Calculations on sphalerite zinc telluride (+2% strain applied along the [111] axis) with DFT-PBEsol yield a cell volume per atom of 28.2 Å3/atom. When unstrained ZnTe (F-43m) is measured, the volume is 28.22 Å³/atom (diffraction).

With GLLB-SC, we obtain for rock-salt CaO (Fm-3m) (+1.6% uniaxial strain along [111], other dimensions held) a CBM effective mass of 0.63 m_e. When unstrained CaO (phase not stated) is measured, the electron mass is 0.5 m_e (700 K, Hall mobility).

With DFT-PBE, we obtain for ScAlN2 (P-4m2) (+1% biaxial strain in the (001) plane) an elastic strain energy of 1.292 meV/atom and an average of the two in-plane principal stresses (tension taken as positive) of 1.692 GPa.

Calculations on fcc hafnium metal with DFT-PBEsol yield a cell volume per atom of 21.5 Å3/atom. When Hf (P63/mmc) is measured, the volume is 22.38 Å³/atom (diffraction).

Calculations on Al3P2Sb (I-4m2) (+1.6% biaxial strain in the (001) plane) with DFT-PBEsol (remark: without LO-TO splitting) yield a highest Γ-point phonon frequency of 399 cm⁻¹.

With DFT-PBEsol, we obtain for cristobalite-type BAsO4 (I-4) (at 2.5 GPa) (remark: doubtful) a direction-averaged hole mass m$_h$ (harmonic mean) of 2.280 m_e.

Calculations on cuprite (dicopper oxide) with DFT-PBEsol yield a direction-averaged hole mass m$_h$ (harmonic mean) of 0.346 m_e. As measured, Cu2O (Pn-3m) has a hole mass of 0.58 m_e (cuprite).

Calculations on omega-phase titanium (at 8 GPa) with DFT-PBEsol yield a room-temperature resistivity of 42.1 μΩ-cm. In the lab, Ti (α hcp, P63/mmc) at ambient pressure shows a resistivity of 42 μΩ cm.

Calculations on zinc-blende indium(III) arsenide with DFT-PBEsol yield a Vickers hardness (empirical model) of 4.004 GPa, an isotropic aggregate V$_P$ of 4.046 km/s, a transverse acoustic velocity v$_T$ in polycrystalline form of 2.179 km/s and a Debye temperature Θ$_D$ from the average sound velocity of 237.9 K. In experiments on InAs (F-43m), the microindentation hardness is 380 kgf/mm², the longitudinal speed of sound is 4.35 km/s, the transverse speed of sound is 2.35 km/s and the Debye temperature is 248 K.

With DFT-PBEsol, we obtain for HfRuPtSi$_2$ (I$\bar{4}$m2) a (ρλ)_ab of 16.22 10⁻¹⁶ Ω m², a ρλ figure of merit for c-axis transport of 9.503 10⁻¹⁶ Ω m², a ν$_H$ of 0.309, an isotropic aggregate V$_P$ of 5.404 km/s, a transverse acoustic velocity v$_T$ in polycrystalline form of 2.839 km/s and a Debye temperature Θ$_D$ from the average sound velocity of 381.4 K.

Calculations on AlBNAs (R3m) with DFT (r2SCAN) yield an E$_{form}$ of -0.70 eV/atom.

With HSE06@PBE, we obtain for antifluorite Rb2Te (Fm-3m) a calculated bandgap of 2.68 eV. Experiment gives Rb2Te (phase not stated) a band gap of 3.3 eV.

Calculations on ScIn$_3$ (Pm$\bar{3}$m) (using the LaIn$_3$ cell parameters) with AM05 (remark: doubtful) yield a D(E) averaged from about 0.2 eV below to about 0.2 eV above E$_F$ of 0.527 states/eV per atom.

Calculations on B2 SiRu with DFT-PBE yield a cell volume per atom of 12.7 Å3/atom.

With PET-OMAD-S (machine-learned potential), we obtain for IrRh$_3$Al$_4$ (Im$\bar{3}$m) a compression modulus of 200 GPa.

With rSCAN, we obtain for alpha-lithium metaaluminate (at 3 GPa) a cell volume per atom of 7.8 Å3/atom. Experiment gives LiAlO2 (P41212) at ambient pressure a volume of 10.43 Å³/atom (345 K, diffraction).

With DFT-PBEsol, we obtain for BeSO4 (I-4) a low-frequency dielectric constant of 4.4.

Calculations on antifluorite diberyllium carbide (+0.8% (001) biaxial strain) with WC yield a calculated bandgap of 0.99 eV.

Calculations on B1 barium monoselenide (at 1.5 GPa) with optB88-vdW yield a calculated E$_g$^dir of 2.268 eV. As measured, BaSe (NaCl type, Fm-3m) at ambient pressure has a smallest direct gap of 3.66 eV (single crystal, 2 K, direct gap at X point).

Calculations on Ta$_2$VN$_3$ (P$\bar{6}$m2) with PET-OMat-S (machine-learned potential) yield a Hill shear modulus of 215.1 GPa, a Hill-averaged Young's modulus of 528.6 GPa, an elastic modulus C$_{11}$ of 618.0 GPa, an elastic modulus C$_{12}$ of 170.2 GPa, an elastic modulus C$_{13}$ of 147.4 GPa and an elastic modulus C$_{33}$ of 767.6 GPa.

Calculations on 3C-carborundum (-2.4% strain applied along the [110] axis) with PET-MAD-S 1.6 (machine-learned potential) yield an elastic strain energy of 8.323 meV/atom and a tension-positive uniaxial stress of -10.82 GPa.

Calculations on antifluorite rubidium sulphide (at 2 GPa) with DFT (LDA) yield a lowest Γ-point phonon frequency excluding acoustic modes (imaginary reported as negative) of 96.46 cm⁻¹, a mean high-frequency relative permittivity of 3.460, a directionally averaged long-wavelength refractive index of 1.860 and an extraordinary minus ordinary refractive index of 0.000.

Calculations on C54 titanium disilicide (Fddd) (at 6 GPa) with DFT (r2SCAN) yield a D(E) averaged from about 0.2 eV below to about 0.2 eV above E$_F$ of 0.333 states/eV per atom, a Drude plasma energy ħω_p averaged over directions of 5.434 eV and a direction-averaged ρλ of 11.91 10⁻¹⁶ Ω m². In the lab, TiSi2 (Fddd) at ambient pressure shows a plasma energy of 4.2 eV (optical).

Calculations on NbCu (P6$_3$/mmc) with r2SCAN+SOC yield an E$_{form}$ of 0.56 eV/atom.